NaNGeO (space group R3m) by HSE06@PBE => calculated band gap 1.50 eV
GaAlN2 (space group R3m), +1.6% biaxial strain in the (0001) plane, other dimensions held by PET-MAD-S 1.6 (machine-learned potential) => strain energy 8.669 meV/atom, mean in-plane stress (negative in compression) 7.686 GPa
GeSi3 (space group P-4m2), -1.6% biaxial strain in the (001) plane by r2SCAN => strain perpendicular to the (001) plane 1.156 %
CdIn$_{2}$ (space group Fm$\bar{3}$m) by r2SCAN => mean density of states in a window of roughly ±0.2 eV centred on E$_{F}$ 0.370 states/eV per atom, average Fermi velocity 13.62 10⁵ m/s, Voigt–Reuss–Hill shear modulus 6.17 GPa, polycrystalline Young's modulus (Hill) 17.63 GPa, elastic tensor component C$_{11}$ 48.00 GPa, elastic tensor component C$_{12}$ 37.80 GPa
body-centered cubic vanadium, under 12 GPa by PBEsol => cell volume per atom 12.3 Å3/atom; vs measured: V (Im-3m) at ambient pressure: volume 13.78 Å³/atom (diffraction)
rhombohedral LaAlO3 (space group R-3c), +1% biaxial strain in the (0001) plane by PBE+D3(BJ) => strain energy 2.875 meV/atom, mean in-plane stress (negative in compression) 4.149 GPa
rock-salt sodium bromide (space group Fm$\bar{3}$m) by HSE06 => calculated direct band gap 5.301 eV; vs measured: band gap 7.5 eV (NaCl structure, approximate value)
CaSn2Sb2 (space group P-3m1) by LDA => mean density of states in a window of roughly ±0.2 eV centred on E$_{F}$ 0.541 states/eV per atom
rock-salt ScS (space group Fm-3m), at 7.5 GPa by TPSS (remark: doubtful: the cell isn't fully relaxed) => cell volume per atom 16.6 Å3/atom; vs measured: ScS (Fm-3m) at ambient pressure: volume 17.23 Å³/atom (diffraction)
hcp Hf (space group P63/mmc), +1.5% shear strain between [0001] and [11-20] by PBEsol (remark: without LO-TO splitting) => top zone-centre optical mode 106 1/cm
zinc-blende ZnS (space group F$\bar{4}$3m), under 5 GPa by Stillinger-Weber (force field) => cell volume per atom 18.9 Å3/atom; vs measured: ZnS (F-43m) at ambient pressure: volume 19.09 Å³/atom (diffraction)
L12 ScIn$_{3}$ by LDA (VWN) => mean density of states in a window of roughly ±0.2 eV centred on E$_{F}$ 0.478 states/eV per atom
ferroelectric sodium nitrite, +1% biaxial (010) strain at constant perpendicular cell length by PBEsol => conduction-band effective mass 2.86 mₑ
LuBi$_{2}$O$_{4}$Br (space group P4/mmm), fixed LuBi$_{2}$O$_{4}$Cl cell by HSE06@PBE => calculated band gap 2.13 eV
zinc-blende gallium(III) arsenide by GFN1-xTB (tight binding) (remark: without LO-TO splitting) => top zone-centre optical mode 213 1/cm; vs measured: highest zone-centre phonon 267.5 cm⁻¹ (zone-centre TO phonon)
zinc-blende boron phosphide (space group F$\bar{4}$3m), +2% [111] uniaxial strain by PBEsol on HSE06 bands + SOC => electron mobility (directional average, 300 K) 991.4 cm2/V·s, electron mobility μ$_{e}$ in the loading direction at T = 300 K 1190 cm2/V·s, electron mobility μ$_{e}$ at 300 K averaged over directions normal to the stress axis 892.0 cm2/V·s, p-type carrier mobility at 300 K (orientational average) 1645 cm2/V·s, longitudinal hole mobility μ$_{h}$ (along the stress, T = 300 K) 760.5 cm2/V·s, average μ$_{h}$ normal to the stress axis at 300 K 2088 cm2/V·s; vs measured: unstrained BP (F-43m): electron mobility 40 cm²/(V s) (300 K), hole mobility 500 cm²/(V s) (300 K, drift mobility, purest material)